rSCAN gives SrCa2O3 (strontium calcium oxide) (P-3m1, #164) (under 4 GPa pressure) a computed band gap of 3.96 eV. HSE06 gives MnCoS2 (manganese cobalt sulfide) (P-4m2, #115) a computed band gap of 0.00 eV. LDA gives Nb2AsP (R3m) (on the lattice of Hf2AsP) a computed band gap of 0.00 eV. PBEsol gives Ag2AlBTeSe3 (P1, #1) a computed band gap of 1.09 eV. PBEsol predicts that Cd2AsP3 (C2) has a computed band gap of 0.60 eV. DD-r2SCANH gives Cs2BaMgI2Br4 (I4/mmm, #139) a computed band gap of 6.49 eV. DD-r2SCANH predicts that C2F6S (P21/m, #11) has a computed band gap of 9.79 eV. r2SCAN gives In2GaN2As (P3m1, #156) (in the In2AlN2As lattice) a computed band gap of 0.00 eV. OFR2 gives B2 TiRu (Pm-3m) (-3% uniaxial strain along [111]) a computed band gap of 0.00 eV. When unstrained TiRu (B2, Pm-3m) is measured, the band gap is 0 eV (a metal, no gap). CAM-B3LYP gives Hg2Zn4S5Se (R3m, #160) (+2% equibiaxial strain in (0001)) a computed band gap of 4.08 eV. rSCAN predicts that CsAuMgTe2 (cesium gold magnesium telluride) (Cmme, #67) (+1.5% equibiaxial strain in (010)) has a computed band gap of 2.42 eV. RS-DDH gives Ca2InSbO6 (C2/m, #12) (-0.8% equibiaxial strain in (100)) a computed band gap of 4.73 eV. Experimentally, unstrained Ca2InSbO6 (P21/c) has a band gap of 4.5 eV (powder, diffuse reflectance). WC gives Ti2CoPtNi2Zn2 (C222, #21) a computed band gap of 0.00 eV. SCAN0 predicts that carborundum (Imm2, #44) (-1.5% equibiaxial strain in (001)) has a computed band gap of 1.99 eV. Experiment gives unstrained SiC (hexagonal, P63mc) a band gap of 3.0 eV (293 K). SOGGA gives Ta5Mo (P4/mmm) a computed band gap of 0.00 eV. HSE06 predicts that LaRhAs (I41md) (-2.25% biaxial strain in the (001) plane) has a computed band gap of 0.00 eV. BLYP predicts that intermetallic Co2Fe (C2/c, #15) has a computed band gap of 0.00 eV. HSE06 predicts that CdSnPAs (I212121, #24) (+1% equibiaxial strain in (100)) has a computed band gap of 0.67 eV. r2SCAN+SOC gives intermetallic CsIn5Bi2 (P3m1, #156) (in the CsNa5Bi2 lattice) a computed band gap of 0.00 eV. HSE06 gives La4Pd2Zn2BC (I4/mmm) (-1.2% uniaxial strain along [100]) a computed band gap of 0.00 eV. ωB97X predicts that MgHgZn2S4 (magnesium mercury zinc sulfide) (P3m1, #156) has a computed band gap of 6.61 eV. PBEsol+D3(BJ) gives BeHgGeSe4 (I-4, #82) a computed band gap of 0.80 eV. r2SCAN predicts that Li2BaSnO4 (lithium barium tin oxide) (I-42m, #121) has a computed band gap of 3.32 eV. HSE12 gives intermetallic La3Fe2RuCo6 (C2/m, #12) a computed band gap of 0.00 eV.